Calculated properties

[PBEsol0] CdMgSe5Zn3 (Imm2, orthorhombic): calculated energy band gap = 2.84 eV
[DFT-HSE06] BiLaO6Sr2 (R-3, rhombohedral): calculated energy band gap = 3.94 eV
[DD-PBE0] AgGaMg2O4 (I-42m, tetragonal): calculated energy band gap = 3.35 eV
[DFT (LDA)] NiAs-type AlAs (P63/mmc), +1% uniaxial strain along [0001]: calculated energy band gap = 0.00 eV [experiment: unstrained AlAs (F-43m): band gap 2.16 eV (approximate)]
[DD-r2SCANH+SOC] tetradymite (Bi2Te2S) (R-3m), -3% uniaxial strain along [11-20]: calculated energy band gap = 0.20 eV [experiment: unstrained Bi2Te2S (R-3m): band gap 0.22 eV (polycrystal, from the Seebeck coefficient against temperature)]
[DFT-PBEsol] C2GeTa2Zr5 (I4/mmm, tetragonal): calculated energy band gap = 0.00 eV
[HSE12] TiIrCu4 (F-43m): calculated energy band gap = 0.00 eV
[WC] Hf3NZn (Pm-3m, cubic): calculated energy band gap = 0.00 eV
[HISS+SOC] CuLa2NiSb2 (P-6m2, hexagonal): calculated energy band gap = 0.00 eV
[HISS] ScGe2 (scandium digermanide) (Cmcm, orthorhombic), uniaxially strained by +3.6% along [001]: calculated energy band gap = 0.00 eV [experiment: unstrained ScGe2 (Cmcm): band gap 0 eV (a metal, no gap)]
[DFT-HSE06] Rh3Ti (Pm-3m, cubic), uniaxially strained by -3% along [001]: calculated energy band gap = 0.00 eV [experiment: unstrained Rh3Ti (Pm-3m): band gap 0 eV (a metal, no gap)]
[PBE0-1/3] Al2As3Ga (P3m1, trigonal), biaxial ε∥ = -1%, (10-10) plane: calculated energy band gap = 3.08 eV
[DD-RSH-CAM] H4KPd2Rb3 (Amm2, orthorhombic): calculated energy band gap = 2.21 eV
[DFT-HSE06] H3Li3P2 (Pm, monoclinic): calculated energy band gap = 2.72 eV
[DSH] HfZrS3Se (Pm), -1% uniaxial strain along [001]: calculated energy band gap = 1.70 eV
[B1WC] Al5AsP4 (R3m, rhombohedral): calculated energy band gap = 2.10 eV